Computed values

Within LDA, Mg3Hg3Zn2Se8 (Cmm2, orthorhombic) is found to have a volume of 25.7 Å^3/atom.
Within PET-OMat-S (machine-learned potential), CeAuSn (P63mc, hexagonal) (ε_[0001] = +1%, uniaxial) is found to have a volume of 25.7 Å^3/atom. In experiments on unstrained CeAuSn (P63mc), the volume is 24.89 Å³/atom (diffraction).
Within PBEsol, Zn7S6Se (Imm2, orthorhombic) is found to have a volume of 19.7 Å^3/atom.
BiO2 (P42/mnm, tetragonal) (Imma symmetry before relaxation) was studied in r2SCAN, where its volume equals 15.4 Å^3/atom. In experiments on BiO2 (P21/m), the volume is 23.80 Å³/atom (298 K, diffraction).
InScN2 (P3m1, trigonal) was studied in PET-MAD-S 1.6 (machine-learned potential), where its volume equals 15.0 Å^3/atom.
CdCl2 (R-3m, rhombohedral) (+2% biaxial strain parallel to (0001)) was studied in PBE+D3(BJ), where its volume equals 25.5 Å^3/atom. Experiment gives unstrained CdCl2 (R-3m) a volume of 24.94 Å³/atom (diffraction).
anti-Ruddlesden-Popper Ba4Sb2O (I4/mmm, tetragonal) was studied in RPBE, where its volume equals 37.9 Å^3/atom. As measured, it has a volume of 33.55 Å³/atom (diffraction).
Within PBE, TiNiSi (F-43m) is found to have a volume of 14.5 Å^3/atom. As measured, TiNiSi (Pnma) has a volume of 13.19 Å³/atom (diffraction).
Within rigid-ion Morse (force field), Sr3ZrTi2O9 (P4/mmm, tetragonal) (-3% biaxial strain parallel to (001)) is found to have a volume of 12.5 Å^3/atom.
Within MACE-MPA-0 (machine-learned potential), TiMoCN (P3m1) is found to have a volume of 10.3 Å^3/atom.
CoIn3 (P42/mnm) was studied in PET-OMAD-S (machine-learned potential), where its volume equals 20.1 Å^3/atom. In the lab, it shows a volume of 20.70 Å³/atom (diffraction).
Co3Ni3PdZn (P4mm) was studied in MACE-MPA-0 (machine-learned potential), where its volume equals 11.9 Å^3/atom.
Within LDA, InBNAs (P3m1, trigonal) is found to have a volume of 13.9 Å^3/atom.
Within PBEsol, Ni7AuIn4 (P-6m2, hexagonal) (under an applied pressure of 8 GPa) is found to have a volume of 13.6 Å^3/atom.
Within GFN1-xTB (tight binding), GeSi5 (P3m1, trigonal) (ε_[0001] = -1%, uniaxial) is found to have a volume of 22.2 Å^3/atom.
Within SevenNet-l3i5 (machine-learned potential), K2NiF4-type Sr2MoO4 is found to have a volume of 15.0 Å^3/atom.
Within SevenNet-l3i5 (machine-learned potential), Hf3ZrO8 (Pmm2, orthorhombic) is found to have a volume of 11.4 Å^3/atom.
Within MACE-MPA-0 (machine-learned potential), InGaP2 (P3m1) (+1.6% biaxial strain in the (0001) plane) is found to have a volume of 24.4 Å^3/atom.
Within PBE, BiSbO2Te2 (Cmmm) is found to have a volume of 24.5 Å^3/atom.
Within MACE-MPA-0 (machine-learned potential), HfZrO4 (C2/m) (-1% biaxial strain in the (010) plane) is found to have a volume of 11.1 Å^3/atom.
Within PBE, Re3B (Cmcm) is found to have a volume of 12.5 Å^3/atom. In the lab, it shows a volume of 12.21 Å³/atom (diffraction).
SnGeSe2 (R-3m, rhombohedral) (ε_[1-100] = -0.75%, uniaxial) was studied in PET-OMAD-S (machine-learned potential), where its volume equals 23.7 Å^3/atom.
Within PET-OMat-S (machine-learned potential), NaNO2 (Imm2, orthorhombic) is found to have a volume of 13.9 Å^3/atom. Experiment gives NaNO2 (Imm2) a volume of 13.92 Å³/atom (diffraction).
Within r²SCAN+D3(BJ), orthorhombic SiSe2 (Ibam, orthorhombic) (-1.5% biaxial strain parallel to (100)) is found to have a volume of 27.4 Å^3/atom. Experiment gives unstrained SiSe2 (Ibam) a volume of 28.25 Å³/atom (diffraction).